HSE06 run on Li2ScO6Cl (R-3) finished: density = 3.525 g/cm³, mean distance to the nearest neighbour = 1.760 Å, lattice constant a = 5.015 Å, lattice constant c = 12.35 Å, mean distance from the Li site to its 3 nearest neighbours = 2.004 Å
HISS run on Ti3MoIr2 (Cmmm), +1% biaxial strain parallel to (001) finished: volume = 14.9 Å³/atom
r2SCAN+SOC run on Ni2P (I4/mcm), at p = 8 GPa finished: density of states within about 0.2 eV of the Fermi level = 0.625 states/eV per atom
PBEsol run on LiNbRhGa (F-43m) finished: hole mass (harmonic mean over directions) = 0.247 m_e, shear modulus (Hill average) = 82.39 GPa, Young's modulus (Hill average) = 212.4 GPa, elastic constant C11 = 229.2 GPa, elastic constant C12 = 137.1 GPa
r2SCAN run on Cs2PbBr4 (C2/m), -2% biaxial strain in the (010) plane finished: energy relative to the unstrained cell = 2.841 meV/atom, mean in-plane stress, positive in tension = -0.569 GPa
PBEsol run on ceria (CeO2), -3% biaxial strain parallel to (110) finished: calculated band gap = 1.99 eV; vs expt.: unstrained CeO2 (fluorite, Fm-3m): band gap 3.23 eV (diffuse reflectance)
BEEF-vdW run on fluorite-type LaH2 (Fm-3m) finished: formation energy = -0.60 eV/atom; vs expt.: formation enthalpy -210 kJ/mol
PET-OMat-S (machine-learned potential) run on Mg4SnSe2Te3 (R3m), +1% biaxial strain parallel to (0001) finished: energy relative to the unstrained cell = 1.414 meV/atom, mean in-plane stress, positive in tension = 0.877 GPa
LDA run on CaMgS2 (P4/mmm), +1.2% biaxial strain parallel to (001) finished: volume = 19.9 Å³/atom
DD-PBE0 run on KVCl6 (R-3) finished: calculated smallest direct gap = 2.385 eV
PET-MAD-S 1.6 (machine-learned potential) run on KCaScF6 (P-6) finished: volume = 12.2 Å³/atom
LDA run on ZrTiO4 (C2), +3% biaxial strain in the (001) plane finished: calculated band gap = 2.74 eV; vs expt.: unstrained ZrTiO4 (alloy, Pbcn): band gap 3.65 eV (diffuse reflectance at room temperature)
r2SCAN0 run on CsCl-type CsI (Pm-3m), at 2 GPa finished: calculated band gap = 5.96 eV; vs expt.: CsI (Pm-3m) at ambient pressure: band gap 6.4 eV
MACE-MPA-0+D3(BJ) (machine-learned potential) run on ordered In0.5Ga2.5BSb4 (R3m), uniaxial [11-20] strain of -3% finished: volume = 26.2 Å³/atom
HSE06 run on Au4Pb4Bi3Sb (P-43m) (remark: doubtful) finished: density of states within about 0.4 eV of the Fermi level = 0.280 states/eV per atom
MN12-SX run on ordered Hf0.5Zr0.5SSe (Cm), +3% strain along [010], no Poisson relaxation finished: calculated smallest direct gap = 1.710 eV
PBEsol run on HfPdIn (Cmcm) finished: lowest optical phonon at the zone centre (negative if imaginary) = 58.99 cm⁻¹, electron-phonon coupling constant λ = 0.613, electrons' mean free path at 300 K = 3.708 nm
PBEsol run on PbCd4Te2Se3 (Cm) finished: hole mass (harmonic mean over directions) = 1.192 m_e, shear modulus (Hill average) = 8.12 GPa, Young's modulus (Hill average) = 22.44 GPa, highest zone-centre vibration of the computed cell = 194.8 cm⁻¹, Poisson's ratio (Hill average) = 0.383, longitudinal speed of sound in a polycrystal = 2.662 km/s
MACE-MPA-0 (machine-learned potential) run on Au3AgNi2 (P4/mmm) finished: elastic constant C44 = 61.61 GPa, Poisson's ratio (Hill average) = 0.367, longitudinal speed of sound in a polycrystal = 3.560 km/s, transverse speed of sound in a polycrystal = 1.631 km/s, elastic Debye temperature = 218.9 K
r2SCAN run on TiNb2Ru2N5 (P3m1) finished: formation energy = -0.47 eV/atom
PBEsol run on ordered Mg0.4Zn0.6S0.8Te0.2 (R3m), biaxially strained by +1.5% in the (0001) plane, cell otherwise fixed (remark: without LO-TO splitting) finished: highest zone-center phonon frequency = 382 cm-1
SG4 run on Ca2Zn2SiAl (P-6m2) finished: formation energy = -0.30 eV/atom
PBEsol run on MgB2Se2S2 (Cm) (remark: doubtful) finished: hole mass (harmonic mean over directions) = 0.573 m_e
rVV10 run on CaAgTeI (R-3m) (remark: without LO-TO splitting) finished: highest zone-center phonon frequency = 205 cm-1